Simulation summary

r2SCAN+rVV10 gives SiO(SeO₃) (Pna2₁, orthorhombic) a volume per atom of 14.4 Å3/atom.
DFT-PBEsol predicts that diphosphorus pentoxide (P₂O₅) (C2/c, monoclinic) has a volume per atom of 9.5 Å3/atom. When P2O5 (Pnma) is measured, the volume is 11.69 Å³/atom (diffraction).
r2SCAN+rVV10 predicts that MgHf₃S₆ (magnesium hafnium sulfide) (R3̄, rhombohedral) has a volume per atom of 20.5 Å3/atom.
r2SCAN+rVV10 predicts that Be₂PoTe (I4̄2d, tetragonal) has a volume per atom of 23.6 Å3/atom.
r2SCAN+rVV10 predicts that CsRbTlAsTe3 (P213) has a volume per atom of 40.1 Å3/atom.
DFT (r2SCAN) gives B₆N (R3̄m, rhombohedral) a volume per atom of 7.4 Å3/atom.
DFT (r2SCAN) predicts that the Mn-Ir-Al compound MnIr₂Al₃ (P3̄m1, trigonal) has a volume per atom of 13.8 Å3/atom.
HSEsol predicts that Mg₃Te₂Se (Cc, monoclinic) has a volume per atom of 30.5 Å3/atom.